Computed values

compound  symmetry  system  method  remark  highest zone-center phonon [cm-1]  experiment
rock-salt TiN  Fm-3m  +2% uniaxial strain along [001], other dimensions held  SevenNet-l3i5 (machine-learned potential)  without LO-TO splitting  478  -
Sr3TiO5  I4/mcm  -  MACE-MPA-0 (machine-learned potential)  without LO-TO splitting  757  -
Cd7Ge  P4/mmm  -  PBE  without LO-TO splitting  131  -
InGaAl2O6  Cm  -  MACE-MPA-0 (machine-learned potential)  without LO-TO splitting  770  -
Hf2SnSiO8  I-4m2  (001) in-plane biaxial strain of +1.5%  PBE  without LO-TO splitting  903  -
HfSnO4  Cmmm  uniaxial [100] strain of +2%  PBE  without LO-TO splitting  723  -
AlPN2  C2/m  -  LDA  without LO-TO splitting  980  -
spinel cadmium aluminate  -  -  PBE  without LO-TO splitting  748  -
RuWN2  P4/mmm  -  MACE-MPA-0 (machine-learned potential)  without LO-TO splitting  258  -
monoclinic InSe  C2/m  at 0.5 GPa  PBEsol+D3  doubtful: this method may have relaxed the cell to another structure than the given one; without LO-TO splitting  220  InSe (gamma (layered), R3m) at ambient pressure: highest zone-centre phonon 227 cm⁻¹ (Raman)
spinel cadmium indium sulfide  -  -  PBEsol  without LO-TO splitting  351  highest zone-centre phonon 374 cm⁻¹ (spinel, 76 K, A1g, Raman)
TaVS5  I4mm  -  PET-MAD-S 1.6 (machine-learned potential)  without LO-TO splitting  465  -
PbCdTe2  R3m  -  SevenNet-l3i5 (machine-learned potential)  without LO-TO splitting  135  -
GeSe (germanium selenide)  -  ultrathin sheet, biaxial strain ε∥ = -1.5%  PET-OMAD-S (machine-learned potential)  without LO-TO splitting  222  -
NbTa3O8  Immm  -  PET-OMat-S (machine-learned potential)  without LO-TO splitting  706  -
B2 ZrRu  -  -  LDA  without LO-TO splitting  193  -
TiSiC2  P3m1  -  SevenNet-0 (machine-learned potential)  without LO-TO splitting  814  -
marcasite-type RuAs2  Pnnm  +2.4% biaxial strain in the (001) plane  PBE  without LO-TO splitting  269  -
tetragonal barium titanate  -  uniaxial [001] strain of -3%  PBE  without LO-TO splitting  531  unstrained BaTiO3 (P4mm): highest zone-centre phonon 515 cm⁻¹ (single crystal, Raman)
InSbSTe2  -  ultrathin sheet, using the BiSbSTe2 cell parameters  MACE-MPA-0 (machine-learned potential)  without LO-TO splitting  193  -
P (phosphorus)  -  ultrathin sheet, biaxial strain ε∥ = +1.6%  PBE  without LO-TO splitting  447  -
HfVO4  R-3m  -  CHGNet 0.3.0 (machine-learned potential)  without LO-TO splitting  603  -
MgZnO2  R3m  -  r2SCAN  without LO-TO splitting  555  -
GaAlAs2  P3m1  -  PET-OMat-S (machine-learned potential)  without LO-TO splitting  345  -